rhombohedral CrBr3: theory against experiment

Curie temperature: calculated: r2SCAN+rVV10 fit to orders, Monte Carlo 46 K; r2SCAN+U+rVV10 56 K | measured: 34 K
Net moment: calculated: GGA-PBE 0.75 μB/atom; LDA+U 0.75 μB/atom; SCAN 0.75 μB/atom; r2SCAN meta-GGA 0.75 μB/atom; HSE06 hybrid DFT 0.75 μB/atom; PBE0 0.75 μB/atom; r2SCANh 0.75 μB/atom; vdW-DF3-opt2 0.75 μB/atom; GGA-PBEsol 0.75 μB/atom; BEEF-vdW 0.75 μB/atom; DFT-LDA 0.75 μB/atom; optB86b-vdW 0.75 μB/atom; HSEsol 0.75 μB/atom; rev-vdW-DF2 0.75 μB/atom | measured: 0.75 μB (saturation moment per atom); 0.7725 μB (saturation moment per atom, SQUID magnetometry)
Curie-Weiss temperature: calculated: r2SCAN+rVV10 fit to orders 76 K; r2SCAN+U+rVV10 91 K | measured: 47 K (fit above about 100 K)